Calculated properties

Crystal; Space group; System; Functional; Remark; Result; experiment
GaBPAs; P3m1; -; PET-MAD-S 1.6 (machine-learned potential); -; "elastic constant C44 60.90 GPa; Poisson's ratio (Hill average) 0.215; Vickers hardness (empirical estimate) 10.34 GPa; longitudinal speed of sound in a polycrystal 6.401 km/s; transverse speed of sound in a polycrystal 3.855 km/s; elastic Debye temperature 495.6 K"; -
FePtNi2; Fm-3m; -; r²SCAN+rVV10; doubtful: a missing or small moment may come from starting with too little spin, or none; formation energy 0.38 eV/atom; -
6H-cadmium iodide; P-3m1; -; HSE06@PBE; -; calculated band gap 2.98 eV; CdI2 (phase not stated): band gap = 3.5 eV
SrCaCd4As4; C2/m; -; GGA-PBEsol; -; lowest optical phonon at the zone centre (negative if imaginary) 47.08 cm⁻¹; -
cubic double perovskite BYNO; -; +2% equibiaxial strain in (111); rev-vdW-DF2; doubtful: the result may have an error that comes from the set-up or the analysis; mean electron effective mass 0.64 m_e; -
Ag9In2Sn; P2/m; -; MACE-MPA-0 (machine-learned potential); -; formation energy -0.03 eV/atom; -
wurtzite cadmium telluride; P6_3mc; Cmc2₁ starting structure; PET-OMat-S (machine-learned potential); -; formation energy -0.46 eV/atom; CdTe (F-43m): formation enthalpy = -92 kJ/mol (298 K)
GeSi4C5; I-4; -; MACE-MPA-0 (machine-learned potential); -; "shear modulus (Hill average) 150.3 GPa; Young's modulus (Hill average) 362.8 GPa; elastic constant C11 370.4 GPa; elastic constant C12 102.0 GPa; elastic constant C13 146.4 GPa; elastic constant C33 326.5 GPa"; -
PdGe; F-43m; -; PW91; doubtful: it includes the strain energy of another functional's geometry; energy relative to the Pnma structure 416.1 meV/atom; -
PtBi; P63/mmc; on the lattice of MnBi; LDA (VWN); -; "density of states within about 0.2 eV of the Fermi level 0.443 states/eV per atom; mean Fermi velocity 8.978 10⁵ m/s"; -
TlAlPAs; P3m1; -; PET-MAD-S 1.6+D3(BJ) (machine-learned potential); -; "shear modulus (Hill average) 28.65 GPa; Young's modulus (Hill average) 74.95 GPa; elastic constant C11 105.0 GPa; elastic constant C12 50.46 GPa; elastic constant C13 35.25 GPa; elastic constant C33 134.4 GPa"; -
BaSrZr2O6; Pmm2; -; vdW-DF-cx; doubtful: it includes the strain energy of another functional's geometry; energy relative to the I-42m structure 13.21 meV/atom; -
CuBiO3; R-3c; -; SevenNet-l3i5 (machine-learned potential); without LO-TO splitting; highest zone-center phonon frequency 497 cm-1; -
B4P2AsSb; Cm; -; GFN1-xTB (tight binding); without LO-TO splitting; highest zone-center phonon frequency 764 cm-1; -
vacancy-ordered double perovskite Cs2PtCl6; Fm-3m; -; SevenNet-l3i5 (machine-learned potential); -; volume 32.6 Å³/atom; volume = 29.41 Å³/atom (diffraction)
pre-perovskite PbTiO3; I4/m; -; GGA-PBEsol; -; "lattice constant a 12.38 Å; lattice constant c 3.766 Å; density 6.972 g/cm³; mean distance to the nearest neighbour 1.914 Å"; "a = 12.385, c = 3.82 Å (293 K, diffraction); PbTiO3 (perovskite, P4mm): density = 8.014 g/cm³ (from unit-cell volume)"